First-principles data

When CoNi2PdSi4 (Pm, No. 6) (biaxially strained by -1.5% in the (001) plane) is calculated with PET-MAD-S 1.6 (machine-learned potential), the V/N is 12.3 A^3/atom.
When Cu5InSn2 (Pmm2, No. 25) is calculated with r2SCAN, the V/N is 16.2 A^3/atom.
We ran SevenNet-0 (machine-learned potential) on Cs2Ge2PbTe4 (C2/m, No. 12) (remark: doubtful: it relaxed to a cell whose proportions differ from the given one's by over 8%) and found that its V/N is 39.3 A^3/atom.
We ran PET-OMat-S (machine-learned potential) on Cd3ZnSeTe3 (P3m1) and found that its V/N is 33.0 A^3/atom.
When BaO5RhSr2 (Immm, No. 71) is calculated with PBEsol, the V/N is 14.7 A^3/atom.
We ran AM05 on RbCuGe2 (P42/mmc) and found that its V/N is 45.4 A^3/atom.
When rhodochrosite (CMnO3) (+1% [0001] uniaxial strain) is calculated with MACE-MPA-0 (machine-learned potential), the V/N is 11.0 A^3/atom. When unstrained CMnO3 (R-3c) is measured, the volume is 10.29 Å³/atom (295 K, diffraction).
We ran rVV10 on Mo2Ti2S3Te5 (P3m1) and found that its V/N is 24.0 A^3/atom.
We ran PET-MAD-S 1.6 (machine-learned potential) on ordered Hg0.2Mg0.8S0.2Se0.8 (R3m, No. 160) and found that its V/N is 26.3 A^3/atom.
We ran PBEsol on Ce2N2Cl5 (Cmmm) and found that its V/N is 25.9 A^3/atom.
When ordered Sn0.5Ge0.125Si0.375 (Cm, No. 8) (biaxially strained by -0.8% in the (001) plane) is calculated with PBEsol, the V/N is 26.9 A^3/atom.
When Cl2OSe (Pca21, No. 29) is calculated with LDA, the V/N is 19.2 A^3/atom.
When Ga3In3PSb5 (Pm, No. 6) is calculated with PBEsol, the V/N is 30.0 A^3/atom.
We ran PBEsol on ordered Nb3Al0.5Ga0.5 (Pm-3, No. 200) and found that its V/N is 16.9 A^3/atom.
We ran SevenNet-l3i5+D3(BJ) (machine-learned potential) on Sr2Lu2O5 (P4/mmm) and found that its V/N is 15.9 A^3/atom.
When Ba2Ag2ZnO2Se2 (I4/mmm) is calculated with LDA, the V/N is 18.8 A^3/atom.